rhombohedral perovskite LaCoO3 | MS-PBEl (remark: doubtful: it includes the strain energy of another functional's geometry) | formation energy from the elements: -2.35 eV atom⁻¹; vs measured: formation enthalpy = -1232 kJ/mol, or -2.554 eV/atom (powder, 298.15 K, acid solution calorimetry)